## tetragonal In6Rh5 (space group P4/mmm, No. 123)
DFT-PBE results
magnetic moment: 0.00 μB per atom

## ThCo2Ga2 (space group I4/mmm)
DFT (r2SCAN) results
formation energy: -0.39 eV per atom

## hexagonal CuNi2Mn2Th (space group P6/mmm, No. 191)
DFT-PBE results
density: 9.46 g/cm³
energy above competing phases: 105 meV/atom
cohesive energy: 4.66 eV/atom
states at Fermi level: 0.63 per eV per atom

## cubic CsAsF6 (space group F-43m, No. 216)
hybrid DFT (HSE06) results
computed band gap: 8.48 eV

## trigonal Al2K3H9 (space group P-3m1, No. 164)
DFT (r2SCAN) results
density: 1.65 g/cm³
energy above competing phases: 27 meV/atom
cohesive energy: 2.47 eV/atom

## NaCoF3 (space group Pnma)
DFT-PBE results
volume: 12.2 Å³ per atom
observed: volume 11.83 Å³/atom (293 K, diffraction)

## Cs2HgNiCl6 (space group Fm-3m)
r2SCAN+rVV10 results
volume: 26.2 Å³ per atom

## tetragonal Zn4Cu3Ru2Sc3 (space group P4/mmm, No. 123), without spin polarization
DFT (r2SCAN) results
shear modulus: 52 GPa
Young's modulus: 136 GPa

## tetragonal Cs2GeXeF6 (space group I4/mmm, No. 139)
r2SCAN+rVV10 results
volume: 21.8 Å³ per atom

## orthorhombic RuCrSr2O6 (space group Pmma, No. 51)
r2SCAN linear response results
magnon bandwidth by linear response: 147 meV
Curie-Weiss temperature by linear response: -618 K
magnon speed by linear response: 41.9 km/s

## tetragonal HfO2 (space group I4/m, No. 87)
hybrid DFT (HSE06) results
computed band gap: 6.30 eV
observed: HfO2 (phase not stated): band gap 5.8 eV (approximate)

## rhombohedral Zr3Ca2O8 (space group R-3m, No. 166)
DFT (r2SCAN) results
volume: 14.4 Å³ per atom

## cubic CuLi2Si (space group F-43m, No. 216)
DFT-PBE results
computed band gap: 0.00 eV

## monoclinic CaO2H2 (space group Cm, No. 8)
r2SCAN+D3 results
volume: 9.6 Å³ per atom
observed: CaO2H2 (P-3m1): volume 10.96 Å³/atom (diffraction)

## triclinic FeCoK3O5 (space group P1, No. 1)
r2SCAN+U results
density: 2.92 g/cm³

## monoclinic RbSiH3 (space group P2_1/m, No. 11)
G0W0 with the Bethe-Salpeter equation (from r2SCAN) results
remark: estimated for the indirect exciton, with the direct one at 3.63 eV
computed optical gap by G0W0 and the Bethe-Salpeter equation: 3.35 eV

## orthorhombic FeBiO3 (space group Ima2, No. 46)
r2SCAN+U results
computed least direct gap: 2.77 eV

## rhombohedral In2Ag3Sm (space group R3m, No. 160)
DFT (r2SCAN) results
formation energy: -0.20 eV per atom

## Tl2PbHfS4 (space group C2/c)
r2SCAN+rVV10 results
magnetic moment: 0.00 μB per atom

## LaF3 (space group P-3c1)
DFT (r2SCAN) results
density: 5.94 g/cm³
energy above competing phases: -873 meV/atom
cohesive energy: 6.15 eV/atom
observed: density 5.9 g/cm³ (293 K), cohesive energy 6.13 eV per atom (heats of formation)

## orthorhombic NiCsO (space group Cmcm, No. 63)
DFT (r2SCAN) results
formation energy: -1.04 eV per atom

## monoclinic TaCl4 (space group C2/m, No. 12)
derived from G₀W₀@HSE06 results
widening of HSE06's gap by G0W0: 1.08 eV

## ThSe2 (space group Pnma)
HSEsol results
formation energy: -2.01 eV per atom

## orthorhombic LiVO5 (space group Imm2, No. 44)
DFT-PBE results
volume: 17.6 Å³ per atom